[GW (G0W0@PBE)] Ge4Se3S in Pm, No. 6: calculated band gap = 1.0 eV; vs measured: GeS0.25Se0.75 (alloy, Pnma): band gap = 1.27 eV (nanostructure, diffuse reflectance)
[RPBE] CuPt-ordered In2AsSb: calculated band gap = 0.0 eV; vs measured: InAs0.50Sb0.50 (alloy, zinc blende, F-43m): band gap = 0.11 eV (film, 5 K, magneto-infrared transmission)
[PBEsol] Ga4AlP5 in R3m, No. 160, (11-20)-oriented surface, 7.7 Å thick: calculated band gap = 1.1 eV
[HSE06@PBE] diamond cubic Si in Fd-3m, (110) surface, 5.8 Å film, hydrogen-capped: calculated band gap = 2.2 eV; vs measured: bulk Si (Fd-3m): band gap = 1.1 eV (bulk)
[PBE0] cubic perovskite CaTiO3: calculated band gap = 4.1 eV; vs measured: CaTiO3 (Pnma): band gap = 3.4 eV (single crystal)
[LDA] PdNiSi2 in P21: calculated band gap = 0.0 eV
[r2SCAN] Fe2SSe, sheet (remark: doubtful): calculated band gap = 0.0 eV
[PBEsol] Na2TaNbO6 in C2: calculated band gap = 3.9 eV
[PBE0@PBE] quartz-type GeO2: calculated band gap = 5.8 eV; vs measured: band gap = 6.6 eV (hexagonal, quartz type)
[HSE06] zinc-blende BP in F-43m, (110) surface, 19.2 Å film: calculated band gap = 1.1 eV; vs measured: bulk BP (F-43m): band gap = 2.1 eV
[r2SCAN] InGaTe2, 2D slab: calculated band gap = 1.8 eV
[PBE] SrHfRu2Ge2 in Pmn21, No. 31: calculated band gap = 0.0 eV
[HSE06@PBE] zinc blende SiSn, (110)-oriented surface, hydrogen-terminated film, 8.6 Å thick: calculated band gap = 1.7 eV
[MS2] Mg6S4TeSe in P3, No. 143: calculated band gap = 3.4 eV
[PBE+D3(BJ)] HfCl4 in P2/c, No. 13: calculated band gap = 3.9 eV
[HSE06@PBE] InP, (110) thin film, approx. thickness 13 Å, N instead of the outermost P (remark: doubtful: the gap is so narrow that the bands may be crossed or inverted): calculated band gap = 0.1 eV